Computed values

We ran DFT-PBEsol on SrCa5P3At3 [Cm] (at 1.5 GPa) and found that its computed band gap is 1.46 eV. When VRh [P2/m] (-1% biaxial strain in the (001) plane) is calculated with WC, the computed band gap is 0.00 eV. We ran MN12-SX on CsBiS2 [R3m] and found that its computed band gap is 2.00 eV. Measurements on CsBiS2 (β, CsSbS2 type, P21/c) find a band gap of 1.43 eV. When Ba3As2P4N8O6 [P-1] (+2.4% uniaxial strain along [001], other dimensions held) is calculated with hybrid DFT (HSE06), the computed band gap is 5.22 eV. We ran hybrid DFT (HSE06) on hexagonal PdTe (+1% biaxial strain in the (0001) plane) and found that its computed band gap is 0.00 eV. As measured, unstrained PdTe (P63/mmc) has a band gap of 0 eV (a metal, no gap). We ran r2SCAN+D3(BJ) on Zr3SeS5 [R3] (+1% biaxial strain in the (0001) plane, other dimensions held) and found that its computed band gap is 1.14 eV. When MgZn2Se2Te [Cm] is calculated with hybrid DFT (HSE06), the computed band gap is 2.47 eV. We ran DSH+SOC on BeCdZn2S4 [R3m] and found that its computed band gap is 3.38 eV. We ran r2SCAN+rVV10 on LaNi2B2 [C2/c] and found that its computed band gap is 0.00 eV. When MoSi2 [P4/mmm] (on the lattice of MoAl2) is calculated with DFT-PBEsol, the computed band gap is 0.00 eV. We ran DFT-PBEsol on ordered In1.5Ga0.5S2Te [P1] and found that its computed band gap is 1.19 eV. When ordered Ti0.5Hf0.5Ga0.5Al0.5 [Pmmm] (on the lattice of TiNbGaAl) is calculated with hybrid DFT (HSE06), the computed band gap is 0.00 eV. When HfTiSn2C4 [P3m1] is calculated with hybrid DFT (HSE06), the computed band gap is 1.79 eV. We ran mBJ on stannite Cu2HgSiTe4 [I-42m] (+1.6% uniaxial strain along [100]) and found that its computed band gap is 0.40 eV. When ordered In0.25Ga0.25Al0.5N [R-3m] (-2% uniaxial strain along [0001]) is calculated with hybrid DFT (HSE06), the computed band gap is 3.45 eV. We ran HISS on TiPt6Pd [P4/mmm] (at 15 GPa) and found that its computed band gap is 0.00 eV. When BaGa2O4 [P2_1] is calculated with hybrid DFT (HSE06), the computed band gap is 4.95 eV. We ran LAK on Pb3SnO [Pm-3m] (on the lattice of Ca3SnO) and found that its computed band gap is 0.00 eV. We ran SG4 on La4SnSe3 [I4/mmm] (+1.6% uniaxial strain along [100], other dimensions held) and found that its computed band gap is 0.00 eV. When ordered InSbS1.5Se1.5 [R3m] (-1% biaxial strain in the (0001) plane) is calculated with rVV10, the computed band gap is 0.72 eV. We ran hybrid DFT (HSE06) on AgGeBi [P3m1] (on the lattice of AuGeBi) and found that its computed band gap is 0.00 eV. We ran r2SCAN+rVV10 on Ca6Ni3PdRh2 [Immm] and found that its computed band gap is 0.00 eV. When ordered Cs0.5K0.5H [R3m] is calculated with hybrid DFT (HSE06), the computed band gap is 3.69 eV. When ordered Sc0.75Al0.25N [C2/m] (+0.75% biaxial strain in the (001) plane) is calculated with DFT (LDA), the computed band gap is 0.16 eV.